DFT results

With PBEsol+SOC, we obtain for RePt5 [Cmmm] a mean density of states in a window of roughly ±0.2 eV centred on EF of 1.030 states/eV per atom. With DFT-PBEsol, we obtain for ordered AlAs0.4Sb0.6 [R-3m] ((11-20) plane strained biaxially by -2%) a mean density of states in a window of roughly ±0.2 eV centred on EF of 0.411 states/eV per atom and a mean in-plane normal stress in the tension-positive convention of -2.317 GPa. Calculations on ZnCdPb2P3As [P1] with DFT-r2SCAN yield a mean density of states in a window of roughly ±0.2 eV centred on EF of 0.018 states/eV per atom. With vdW-DF, we obtain for alpha-Ti a mean density of states in a window of roughly ±0.2 eV centred on EF of 1.182 states/eV per atom and a ⟨vF⟩ of 2.622 10⁵ m/s. Calculations on Heusler NbCo2Al [Fm-3m] (+1.5% shear strain between [001] and [110]) with PBEsol+SOC yield a mean density of states in a window of roughly ±0.2 eV centred on EF of 0.359 states/eV per atom, a maximum spin magnetic moment on a single atom of 1.004 μ_B and a maximum magnitude of the site-projected orbital moment of 0.036 μ_B. Experiment gives unstrained NbCo2Al (Fm-3m) an ordered moment of 0.67 μB (for Co). Calculations on MnNi7 [Fm-3m] (under biaxial strain of -2.25% in the (001) plane, other dimensions fixed) with DFT-PBEsol yield a mean density of states in a window of roughly ±0.2 eV centred on EF of 1.265 states/eV per atom, a near-EF spin polarization of -47.50 %, a maximum spin magnetic moment on a single atom of 3.024 μ_B, an elastic strain energy of 17.53 meV per atom and a mean in-plane normal stress in the tension-positive convention of -12.21 GPa. Calculations on Y2SiSe [P4/mmm] (cell parameters taken from Sc2SiSe) with MS2 yield a mean density of states in a window of roughly ±0.2 eV centred on EF of 0.188 states/eV per atom and a ⟨vF⟩ of 6.160 10⁵ m/s. With DFT-HSE06, we obtain for BaWAs3 [C2/m] (under 3 GPa) a mean density of states in a window of roughly ±0.2 eV centred on EF of 0.233 states/eV per atom. With optB88-vdW, we obtain for ordered W2.5Mo0.5Al [P-4m2] a mean density of states in a window of roughly ±0.2 eV centred on EF of 0.444 states/eV per atom. Calculations on B5N3As2 [Imm2] (cell parameters taken from B5N3P2) with DFT (LDA) yield a mean density of states in a window of roughly ±0.2 eV centred on EF of 0.041 states/eV per atom. Calculations on Sr3CaLi2 [P4/mmm] with DFT-PBEsol yield a mean density of states in a window of roughly ±0.2 eV centred on EF of 1.054 states/eV per atom, a Voigt–Reuss–Hill shear modulus of 8.30 GPa, an isotropic Young's modulus in the Voigt–Reuss–Hill (VRH) scheme of 20.76 GPa, an elastic stiffness constant C11 of 24.83 GPa, an elastic stiffness constant C12 of 4.70 GPa and an elastic stiffness constant C13 of 11.63 GPa. With DFT (LDA), we obtain for NbWSSe3 [P3m1] a mean density of states in a window of roughly ±0.2 eV centred on EF of 0.464 states/eV per atom. With DFT-PBEsol, we obtain for Mo [Im-3m] (+1.5% axial strain in the [001] direction) a mean density of states in a window of roughly ±0.2 eV centred on EF of 0.631 states/eV per atom, a ⟨vF⟩ of 7.868 10⁵ m/s, a direction-averaged ωp of 8.719 eV, an ab-plane unscreened plasma frequency of 8.752 eV, a bare c-axis plasma frequency ωp,c of 8.653 eV and a direction-averaged ρλ of 5.944 10⁻¹⁶ Ω m². In the lab, Mo (Im-3m) shows a product of resistivity and mean free path of 6.2 10⁻¹⁶ Ω m² (film, 295 K, by Fuchs' model, Fuchs-Sondheimer fit of resistivity against thickness). In the lab, unstrained Mo (Im-3m) shows a plasma energy of 7.5 eV, a plasma energy of 7.46 eV (by Drude fit to optical constants) and a plasma energy of 7.2 eV (295 K, Drude fit). With DFT-HSE06, we obtain for AgAl3 [Pmmm] (on the lattice of NiAl3) a mean density of states in a window of roughly ±0.2 eV centred on EF of 0.251 states/eV per atom and a ⟨vF⟩ of 13.74 10⁵ m/s. With DFT-PBEsol, we obtain for Y3Au2In [P4/mmm] ((100) plane strained biaxially by -1%) a mean density of states in a window of roughly ±0.2 eV centred on EF of 0.671 states/eV per atom, an elastic strain energy of 1.290 meV per atom and a mean in-plane normal stress in the tension-positive convention of -0.952 GPa. With N12, we obtain for CaYPt4In2 [P-6m2] a mean density of states in a window of roughly ±0.2 eV centred on EF of 0.446 states/eV per atom. With LDA+SOC, we obtain for ScTiMn4 [F-43m] a mean density of states in a window of roughly ±0.2 eV centred on EF of 1.431 states/eV per atom, a maximum spin magnetic moment on a single atom of 0.375 μ_B and a maximum magnitude of the site-projected orbital moment of 0.006 μ_B. Calculations on YPdAs [P-6m2] with DFT-r2SCAN yield a mean density of states in a window of roughly ±0.2 eV centred on EF of 0.349 states/eV per atom, a ⟨vF⟩ of 4.897 10⁵ m/s, a direction-averaged ωp of 3.675 eV, an ab-plane unscreened plasma frequency of 3.628 eV, a bare c-axis plasma frequency ωp,c of 3.768 eV and a direction-averaged ρλ of 21.74 10⁻¹⁶ Ω m². Calculations on SrCaAl [P4/nmm] (cell parameters taken from SrCaZn) with DFT-HSE06 yield a mean density of states in a window of roughly ±0.2 eV centred on EF of 0.680 states/eV per atom. With DFT (LDA), we obtain for Sn3Ge5 [P-4m2] a mean density of states in a window of roughly ±0.2 eV centred on EF of 0.075 states/eV per atom. With PBEsol+SOC, we obtain for SrIn2H2 [P-3m1] a mean density of states in a window of roughly ±0.2 eV centred on EF of 0.056 states/eV per atom. With rVV10, we obtain for 1T-NbTe2 [P-3m1] (+2.25% uniaxial strain along [11-20], other dimensions held) a mean density of states in a window of roughly ±0.2 eV centred on EF of 0.738 states/eV per atom, a ⟨vF⟩ of 3.933 10⁵ m/s, an elastic strain energy of 4.026 meV per atom and a uniaxial stress σ (positive in tension) of 2.014 GPa. Calculations on MoPAs [Cmc21] with DFT-r2SCAN yield a mean density of states in a window of roughly ±0.2 eV centred on EF of 0.162 states/eV per atom. Calculations on VSe2 [R3m] with rVV10 yield a mean density of states in a window of roughly ±0.2 eV centred on EF of 0.376 states/eV per atom, a ⟨vF⟩ of 1.502 10⁵ m/s, a near-EF spin polarization of -60.85 % and a maximum spin magnetic moment on a single atom of 0.930 μ_B. With vdW-DF2, we obtain for Y2Ni2Si [Immm] a mean density of states in a window of roughly ±0.2 eV centred on EF of 0.715 states/eV per atom. Calculations on InSn2 [Pnnm] (cell parameters taken from AuSn2) with rev-vdW-DF2 (remark: doubtful) yield a mean density of states in a window of roughly ±0.2 eV centred on EF of 0.574 states/eV per atom. With HISS, we obtain for VN2S6 [R3] ((0001) plane strained biaxially by +2.25%) a mean density of states in a window of roughly ±0.2 eV centred on EF of 0.309 states/eV per atom. Calculations on Ce3AlN [Pm-3m] with AM05 yield a mean density of states in a window of roughly ±0.2 eV centred on EF of 2.182 states/eV per atom, a near-EF spin polarization of 31.98 % and a maximum spin magnetic moment on a single atom of 0.493 μ_B. With DFT (LDA), we obtain for La2GaSi2Ge [P-6m2] a mean density of states in a window of roughly ±0.2 eV centred on EF of 0.635 states/eV per atom. Calculations on ScTiV2P2 [I4mm] (cell parameters taken from ScZrV2P2) with DFT-PBEsol yield a mean density of states in a window of roughly ±0.2 eV centred on EF of 0.420 states/eV per atom. Calculations on Ta5W [P4/mmm] with r2SCAN+rVV10 yield a mean density of states in a window of roughly ±0.2 eV centred on EF of 1.056 states/eV per atom. With OFR2, we obtain for Ga2AsBi [R3m] (on the lattice of Ga2AsSb) a mean density of states in a window of roughly ±0.2 eV centred on EF of 0.067 states/eV per atom.